Calculated properties

PtSSe [P-3m1], 2D sheet, 1 layer by PBE+D3(BJ) → cleavage energy 0.59 J/m²
RbPb2AsBr2 [P-6m2], (11-20) surface, 8.6 Å film by r²SCAN+rVV10 → electron affinity (EA) 3.19 eV
W2HfMoSe8 [P1] by vdW-DF2 → energy relative to the composition-weighted average of WMoSe4 and WHfSe4 in their Cm forms 21.99 meV atom⁻¹
SrPd5 [P6/mmm] by BLYP → electronic density of states near the Fermi level (within about 0.4 eV) 0.842 states/eV per atom
rock-salt NaCl [Fm-3m], neutral Cl vacancy, 54-atom cell by r2SCAN → calculated widest gap in the density of states around E_F 4.366 eV, calculated energy gap between occupied and unoccupied states 0.802 eV [lab value: undoped NaCl (Fm-3m): band gap 8.6 eV (298 K)]
bct Sn [I4/mmm] by PBE → electronic density of states near the Fermi level (within about 0.4 eV) 0.551 states/eV per atom
rock-salt NaBr [Fm-3m], (110) face, 8.5 Å film by SCAN → IP 6.39 eV
ZrTi3O8 [C222], arsenic-on-oxygen substitution (site 2 of 3), 1 in 24 by PBE → a-axis lattice constant 5.461 Å, lattice constant b 10.54 Å, unit-cell edge length c 5.486 Å, doped-site bond distance d_avg, averaged over the 3 nearest neighbours 2.541 Å, ΔV/V (per-atom volumes) 5.753 %
Cd2HgS2Te [P3m1], (11-20) face, 6.4 Å film by r2SCAN → electron affinity (EA) 3.98 eV
ZnSiN2 [R3m] by PBEsol → m_e* 0.23 m0
YAl3N4 [C2/m], (100) face, 19.8 Å film by HSE06@PBE → IP 4.41 eV
phenacite-type Ge3N4, (0001) face, 7.8 Å film by PBEsol → electron affinity (EA) 5.39 eV
ZrTiCS [R3m], (11-20) face, 6.7 Å film by vdW-DF-cx → electronic density of states near the Fermi level (within about 0.2 eV) 0.569 states/eV per atom
t-HfO2, (100) face, 8.9 Å film by rev-vdW-DF2 → electron affinity (EA) 2.28 eV [lab value: HfO2 (phase not stated): electron affinity 2.5 eV]
Mo4S7Se [Cm] by GFN1-xTB (tight binding) (remark: doubtful: it relaxed to a cell whose proportions differ from the given one's by over 8%) → Hill shear modulus 23.40 GPa, Young's modulus (Voigt–Reuss–Hill average) 60.94 GPa, Poisson's ratio (Hill) 0.302
Rb2ClBr [P4/mmm], (110) face, 5.8 Å film by PBE → IP 5.43 eV
AlB3N3P [Cm], (010) surface, 5.6 Å film by HSE06@PBE → calculated E_g (direct) 2.970 eV
Al3P2As [P3m1], (11-20) face, 9.8 Å film by PBE+D3 → electron affinity (EA) 4.51 eV
ZnSiO3 [R32], gallium-on-silicon substitution, 1 in 8 by PBEsol+D3(BJ) (remark: doubtful: it includes the strain energy of another functional's geometry) → ΔE_sub 3.64 eV
cassiterite (SnO2), (110) face, 6.8 Å film by RPBE → IP 7.58 eV [lab value: SnO2 (rutile, P42/mnm): ionisation energy 8.5 eV]
rhombohedral GeSe [R3m], (11-20) surface, 3.9 Å film by SevenNet-0 (machine-learned potential) → specific surface energy 0.14 J/m²
HfTa2MoW2C6 [Pm] by PBEsol → cell volume per atom 10.8 Å3/atom
AlB2-type VB2 [P6/mmm], neutral N interstitial, 24-atom cell by SCAN → electronic density of states near the Fermi level (within about 0.4 eV) 0.365 states/eV per atom
HfSnGeSi3N8 [Pm] by PBE → cell volume per atom 13.0 Å3/atom
In2PAs [Cm] by PBE → formation energy -0.25 eV/atom
MgZnSSe [P3m1] by PBE → formation energy -1.00 eV/atom
Ti2NP [R-3m], (11-20) face, 7.9 Å film by PBE → average nearest-neighbor distance ⟨d_NN⟩ 2.156 Å, film thickness (nucleus to nucleus) 7.105 Å, shortest interatomic distance 2.014 Å
bcc Ta by PBEsol → electronic density of states near the Fermi level (within about 0.2 eV) 1.354 states/eV per atom, mean Fermi speed 5.889 10⁵ m/s
W4S7Se [P3m1], As substituting for Se, 1 in 4 by r²SCAN+rVV10 → ΔE_sub 1.68 eV
TaW2 [Fmmm], (010) face, 4.6 Å film by PBE → WF 4.64 eV
alpha-Si3N4, neutral silicon self-interstitial, 28-atom cell, N-rich by BLYP (remark: doubtful: it includes the strain energy of another functional's geometry) → defect formation enthalpy ΔH_f 9.01 eV
B2 PtAl [Pm-3m] by MEAM (force field) → cell volume per atom 14.0 Å3/atom